{"formula": "sodium metaantimonate", "sg": "Cmcm", "xc": "vdW-DF2", "calculated band gap [eV]": 1.0, "experimental value": "NaSbO3 (ilmenite, R-3): band gap 3.6 eV"}
{"formula": "Sr4Pb3", "sg": "I-43d", "xc": "HSE06", "calculated band gap [eV]": 0.0}
{"formula": "MgCdSn2O6", "sg": "R3", "case": "+1% equibiaxial strain in (0001)", "xc": "PBE+D3", "calculated band gap [eV]": 1.4}
{"formula": "rhombohedral double perovskite Ba2BiTaO6", "case": "+2% equibiaxial strain in (0001)", "xc": "LDA", "calculated band gap [eV]": 2.4, "experimental value": "Ba2BiTaO6 (R-3): band gap 3.2 eV (film, 40 nm, optical absorption)"}